r2SCAN gives rhombohedral Li2Cr3RuO8 (R3m, #160) a theoretical band gap of 0.46 eV.
r2SCAN predicts that tetragonal MgV2O4 (I4_1/amd, #141) has a volume of 10.5 Å³ per atom. Experimentally, MgV2O4 (Fd-3m) has a volume of 10.66 Å³/atom (diffraction).
the learned potential PET-MAD, at its own relaxed structure and not DFT's predicts that Th2OsI2 (R-3m) has a volume in a learned potential, at its own relaxed structure of 34.11 Å³ per atom, a formation energy in a learned potential, at its own relaxed structures of -1.109 eV per atom and an energy above rivals in a learned potential, at its own relaxed structures of -87 meV per atom.
r2SCAN gives Sr5Cr3Os3O17 (Cm) a formation energy of -2.23 eV per atom.
r2SCAN predicts that tetragonal Zr5Nb9C4 (P4mm, #99) has a net magnetic moment of 0.00 μB per atom.
r2SCAN gives tetragonal Ba2EuNbO6 (I4/m, #87) a theoretical least direct gap of 0.69 eV.
PBE predicts that RhP3 (Im-3) has a formation energy of -0.62 eV per atom.
r2SCAN predicts that Fe2IrSi (R-3m) has a density of 11.32 g/cm³, an energy above competing phases of 26 meV/atom, a cohesive energy of 5.65 eV/atom and a states at Fermi level of 0.51 per eV per atom.
r2SCAN predicts that orthorhombic K4Mn5Fe3As8 (C222, #21) has a largest atomic moment of 3.94 μB, a magnetisation of 0.00 T and a size of the spin polarisation at Fermi level of 5 %.
r²SCAN+U gives monoclinic Li5Fe2O7 (C2/c, #15) a density of 3.69 g/cm³.
r²SCAN+rVV10 predicts that rhombohedral Fr2CsTe2 (R-3m, #166) has a volume of 51.8 Å³ per atom.
r²SCAN+U predicts that NdNiO3 (Pnma) has a volume of 11.2 Å³ per atom. Experiment gives NdNiO3 (Pnma) a volume of 11.04 Å³/atom (diffraction).
r²SCAN+U gives cubic Sr2CrOsO6 a net magnetic moment of 0.00 μB per atom. Experimentally, Sr2CrOsO6 (R-3) has a saturation moment per atom of 0.022 μB (polycrystal, 4.5 K, vibrating-sample magnetometry up to 35 T).
HSE06 gives monoclinic RbSbO2 (C2/c, #15) a formation energy of -1.48 eV per atom.
r2SCAN predicts that orthorhombic Cs3RuO5 (Ibam, #72) has a density of 4.63 g/cm³ and a cohesive energy of 3.86 eV/atom.
RPBE gives Ir2Si (Pnma) (compare: mixture) a volume in RPBE of 13.91 Å³ per atom and a formation energy in RPBE of -0.452 eV per atom.
PBE gives monoclinic NaOH (C2/c, #15) a formation energy of -1.30 eV per atom. When NaOH (rhombic, Cmcm) is measured, the formation enthalpy is -425 kJ/mol, or -1.47 eV/atom (298 K).
r2SCAN gives MnThN3 (Pm-3m) a density of 9.82 g/cm³, a cohesive energy of 5.62 eV/atom and a states at Fermi level of 0.81 per eV per atom.
r²SCAN+rVV10 gives RbPbCl3 (Cmcm) a volume of 29.7 Å³ per atom.
r²SCAN+U gives Mn2ScOsO6 (R3) a theoretical least direct gap of 1.44 eV.
HSE06 predicts that orthorhombic K2Ag2SiTe4 (Ibam, #72) has a theoretical band gap of 1.55 eV.
r2SCAN gives LiTaO3 (Pnna) a volume of 11.1 Å³ per atom. As measured, LiTaO3 (R3c) has a volume of 10.57 Å³/atom (293 K, diffraction).
r2SCAN predicts that orthorhombic YCoB4 (Cmmm, #65) has a largest atomic moment of 0.88 μB, a magnetisation of 0.00 T, a size of the spin polarisation at Fermi level of 0.0 % and a lead of parallel spins over the best other order of -12 meV per magnetic atom.
r2SCAN predicts that Ti2Mn2BeZn (C2/m) has a volume of 14.1 Å³ per atom.
r2SCAN gives monoclinic CuAu3S2 (C2/m, #12) a mass that the first step takes up as O2 of 8.9 %.
PBEsol predicts that monoclinic CsBaAsP6 (P2_1, #4) has a density of 3.24 g/cm³.
PBE predicts that triclinic Hf2GeO6 (P-1, #2) has a formation energy of -2.81 eV per atom.
PBE+U predicts that orthorhombic Sr2La2Fe4O11 (Amm2, #38) has a largest atomic moment of 3.76 μB, a magnetisation of 0.00 T and a lead of parallel spins over the best other order of -325 meV per magnetic atom.
r2SCAN gives rhombohedral ScZr7Co16In8 (R3m, #160) (remark: the magnetic order is undecided) a net magnetic moment of 0.00 μB per atom.
r²SCAN+U gives LiV2O5 (Cm) a density of 3.51 g/cm³ and an energy above competing phases of 34 meV/atom.
PBE predicts that rhombohedral LiLuO2 (R-3m, #166) has a density of 7.51 g/cm³, an energy above competing phases of 74 meV/atom and a cohesive energy of 5.85 eV/atom.
r²SCAN+rVV10 gives cubic Na2Pb6Te7 (Fm-3m, #225) a density of 6.99 g/cm³, a cohesive energy of 3.03 eV/atom and a states at Fermi level of 0.10 per eV per atom.